First-principles data

[DFT (PBEsol)] Pt2Mo-type VNi2(010), 5.3 Å thick film: WF = 4.57 eV
[DFT (PBEsol)] LaNi2Ge2(100) (I4/mmm), 4.2 Å thick film: mean nearest-neighbor separation = 2.402 angstrom, film thickness (nucleus to nucleus) = 2.585 angstrom, minimum interatomic distance = 2.343 angstrom
[DFT (PBEsol)] CoPtNi(11-20) (P3m1), 6.5 Å thick film: surface energy = 2.40 J/m²
[DFT (PBE)] PdPb2(101) (I4/mcm), 4.5 Å thick film: WF = 4.02 eV
[DFT (PBEsol)] Sr2GaAl2Ge (Pmm2): density of states within about 0.4 eV of the Fermi energy = 0.391 states/eV per atom
[DFT (PBE)] CrB-type VB(001), 5.9 Å thick film: WF = 3.98 eV
[DFT (PBE)] GaAs, (110) film, about 10 Å thick, with Sb for the outermost As: E_vac − E_CBM = 4.10 eV
[DFT (PBE)] cubic perovskite RbZnF3: a-axis lattice constant = 4.191 angstrom, D_calc = 4.687 g/cc, mean nearest-neighbor separation = 2.269 angstrom, Rb–neighbour distance averaged over the 12 closest atoms = 2.964 angstrom [expt.: a = 4.11 Å (cubic perovskite, low-temperature phase)]
[SevenNet-0 (machine-learned potential)] ScAlO3(11-20) (R3c), 10.1 Å thick film: surface energy = 1.40 J/m²
[DFT (PBE)] Tl2SnF6 (P-3m1): a-axis lattice constant = 6.187 angstrom, unit-cell edge length c = 5.001 angstrom, D_calc = 6.426 g/cc, mean nearest-neighbor separation = 2.230 angstrom, Tl–neighbour distance averaged over the 12 closest atoms = 3.135 angstrom [expt.: a = 6.09, c = 4.878 Å (powder X-ray diffraction)]
[MACE-MPA-0 (machine-learned potential)] La2TaNbO8 (C2): volume = 14.2 Å³/atom
[DFT (PBEsol)] CdAgPO4 (Cmcm): a-axis lattice constant = 5.567 angstrom, unit cell dimension b = 9.044 angstrom, unit-cell edge length c = 6.876 angstrom, D_calc = 6.049 g/cc, mean nearest-neighbor separation = 1.757 angstrom, P–neighbour distance averaged over the 4 closest atoms = 1.558 angstrom
[revPBE] β-NaFeO2-type MgSiN2 (remark: doubtful: it includes the strain energy of another functional's geometry): E_f = -0.98 eV atom⁻¹
[r²SCAN+D3(BJ)] fcc Au(111), 11.8 Å thick film: density of states within about 0.2 eV of the Fermi energy = 0.288 states/eV per atom
[DFT (PBEsol)] SnSiGe2(11-20) (R3m), 6.2 Å film with H-terminated surfaces: E_vac − E_CBM = 3.42 eV
[DFT (PBEsol)] Te-I, neutral Va_Te, 27-atom host supercell: average outward displacement of the defect's nearest neighbors = -0.138 angstrom, displacement d_max of the most displaced host atom = 0.188 angstrom
[rev-vdW-DF2] TaMoS4 (Cm), two-dimensional crystal, 2 layers thick: WF = 6.19 eV
[r2SCAN meta-GGA] KBa4Sb3O (I4/mcm), neutral Va_O, 36-atom host supercell: average outward displacement of the defect's nearest neighbors = 0.311 angstrom, displacement d_max of the most displaced host atom = 0.335 angstrom
[r2SCAN meta-GGA] WMo (Imma), (001) surface, 17.8 Å film: density of states within about 0.2 eV of the Fermi energy = 0.569 states/eV per atom
[DFT (PBEsol)] Al3In2GaTe2Se4, two-dimensional crystal: electron effective mass = 0.48 mₑ
[DFT (PBE)] HfNbO4(001) (I4_1/a), 7.8 Å thick film: WF = 3.63 eV
[DFT-LDA] massicot (PbO): volume = 18.2 Å³/atom [expt.: volume 19.30 Å³/atom (diffraction)]
[DFT (PBEsol)] FeB, (001) surface slab, approximately 8 Å thick, with Ni on the outermost Fe sites: magnetic moment = 0.59 Bohr magnetons per atom
[DFT (PBEsol)] HfPtSi2(010) (Pmn2_1), 5.7 Å thick film: surface energy = 1.74 J/m²
[DFT-LDA] marcasite FeS2, neutral H_i, 24-atom host supercell (remark: doubtful: the moment doesn't fit the electron count, so bands are partly filled on this k-mesh): M_tot per cell = 0.875 Bohr magnetons, largest local spin magnetic moment μ_spin = 0.361 Bohr magnetons
[DFT-LDA] orthorhombic RuB2, neutral B_i, 24-atom host supercell: density of states within about 0.4 eV of the Fermi energy = 0.281 states/eV per atom
[PBE+D3] Al2AsBi (P3m1): theoretical VBM–CBM gap = 0.00 eV
[WC] MnNiTe2 (P-3m1), (10-10) surface, 7.0 Å film (remark: doubtful: it includes the strain energy of another functional's geometry): surface energy = 0.67 J/m²
[DFT (PBEsol)] MgSiAs2(11-20) (P3m1), 4.0 Å thick film: mean nearest-neighbor separation = 2.337 angstrom, film thickness (nucleus to nucleus) = 3.063 angstrom, minimum interatomic distance = 2.254 angstrom
[SevenNet-l3i5 (machine-learned potential)] NbWCr2N2(100) (P4/nmm), 4.5 Å thick film: surface energy = 2.54 J/m²
[r2SCAN meta-GGA] AgFeGa4Se8 (P1): density of states within about 0.4 eV of the Fermi energy = 0.282 states/eV per atom, near-EF spin polarization = -18.80 %, largest local spin magnetic moment μ_spin = 3.569 Bohr magnetons
[SevenNet-l3i5 (machine-learned potential)] CsCl-type CsBr (Pm-3m): volume = 42.4 Å³/atom